tetragonal LaNiAs2 (P4/nmm), (100) face, 5.9-Å-thick slab by PBEsol => density of states N(E) averaged over approximately E_F ± 0.2 eV 0.812 states/eV per atom
monoclinic NaMn3O6 (C2/m) by LDA+U => theoretical E_g 0.00 eV
hexagonal ordered AlP0.5As0.5 (P-6m2), S_As, 1 in every 9 substituted by TM (remark: doubtful) => density of states N(E) averaged over approximately E_F ± 0.4 eV 0.119 states/eV per atom
tetragonal InAl2NP2 (I-4m2), (100) face, 7.5-Å-thick slab by PBEsol => theoretical E_g^dir 0.609 eV
orthorhombic Au8In2Ge (Immm), (001) face, 11.8-Å-thick slab by TM => electron work function 4.39 eV
Ca2YAu3 (Cmmm), neutral Y-on-Ca antisite, 24-atom cell, from the pure elements by PET-MAD-S 1.6 (machine-learned potential) => formation enthalpy -0.24 eV
trigonal InSb4Te7 (P-3m1), neutral V_Te (site 4 of 4), 36 atoms per supercell by rev-vdW-DF2 => density of states N(E) averaged over approximately E_F ± 0.4 eV 0.337 states/eV per atom
orthorhombic TiTe (Pnma), P_Te, 1 in every 16 substituted by SevenNet-0 (machine-learned potential) => ΔE_sub -0.84 eV
monoclinic Ta3Si5C8 (Pm), neutral V_Ta (site 2 of 3), supercell size: 32 atoms, reference: pure elements by r2SCAN => formation enthalpy 2.04 eV
hexagonal FeGe by PBEsol => net μ_spin per cell 22.34 μB, maximum site-projected spin moment 1.328 μB [experiment: ordered moment 1.6 μB (single crystal, for Fe, 4.2 K, single-crystal neutron diffraction)]
monoclinic Ba2V3O9 (P2_1), Sr_Ba (10-fold site), 1 in every 4 substituted by HSE06 (remark: doubtful) => theoretical largest energy gap near the Fermi level 2.881 eV
orthorhombic Ag2SiS3 (Cmc2_1) by PBEsol => compression modulus 64 GPa